Task: estimate the r²SCAN result for an O(N) center in cubic NaBa4B3N6 [Im-3m, cubic] (1 in 12).
Answer: a 7.919 Å, average distance from the dopant site to its nearest neighbor 1.311 Å and volume change per atom 0.222 %

Task: estimate the PBEsol result for hexagonal Ta2WMoP4 [P-6m2, hexagonal].
Answer: average DOS within approximately ±0.4 eV of the Fermi level 0.411 states/eV per atom

Q: What does HSE06 give for NaLuS2 [R-3m]?
A: The cell volume per atom is 22 Å³/atom.
In experiments on NaLuS2 (R-3m), the volume is 21.69 Å³/atom (300 K, diffraction).

Q: What does PBEsol give for the (100) surface of Ag3PTe4 [Pmn21] (17.3 Å film)?
A: The electron affinity χ is 4.1 eV.

Q: What does GAM give for a v(Zn)^× center (site 3 of 4) in rhombohedral Cd3Zn4O7 [R3m, rhombohedral] (42-atom cell, from the pure elements) (remark: doubtful: it includes the strain energy of another functional's geometry)?
A: The defect formation enthalpy ΔHf is 5.3 eV.

Task: estimate the PBEsol result for a Lu(Sr) center (10-fold site) in palmierite-type strontium orthovanadate (1 in 6).
Answer: ΔE_sub 1.1 eV

Q: What does HSEsol give for the (10-10) surface of HfMoSi [P-62m] (18.2 Å film) (remark: doubtful: it includes the strain energy of another functional's geometry)?
A: The γ_surf is 2.7 J/m^2.

Q: What does HSE06 give for a Ga(Ge) center (site 2 of 4) in orthorhombic Ta5V5Ge6 [Amm2, orthorhombic] (1 in 12)?
A: The average DOS within approximately ±0.4 eV of the Fermi level is 0.396 states/eV per atom.